{"compound": "trigonal Ta4Sc2O2Se11", "space_group": "P-3m1, No. 164", "method": "r2SCAN+rVV10", "calculated band gap Eg [eV]": 0.00}
{"compound": "CuZn2InSe4", "space_group": "I-4", "method": "HSE06", "calculated band gap Eg [eV]": 1.40}
{"compound": "monoclinic MoHf2Li10N8", "space_group": "C2/m, No. 12", "method": "DD-r2SCANH with spin-orbit coupling", "calculated band gap Eg [eV]": 3.58}
{"compound": "wurtzite-stannite copper cadmium germanium sulfide", "space_group": "Pmn2_1, No. 31", "method": "r2SCAN+rVV10", "calculated band gap Eg [eV]": 0.83, "expt.": "band gap 2.05 eV (orthorhombic)"}
{"compound": "orthorhombic BiSrO2Cl", "space_group": "Cmcm, No. 63", "method": "G0W0 with spin-orbit coupling", "calculated band gap Eg [eV]": 4.92, "expt.": "band gap 3.5 eV (powder)"}
{"compound": "tetragonal GaBa3S4Cl", "space_group": "I4/mcm, No. 140", "method": "HSE06", "calculated band gap Eg [eV]": 3.92}
{"compound": "orthorhombic GaMgLiAs2", "space_group": "Fdd2, No. 43", "method": "HSE06", "calculated band gap Eg [eV]": 1.78}
{"compound": "orthorhombic Be2MgCl6", "space_group": "C222, No. 21", "method": "r2SCAN+rVV10", "calculated band gap Eg [eV]": 6.27}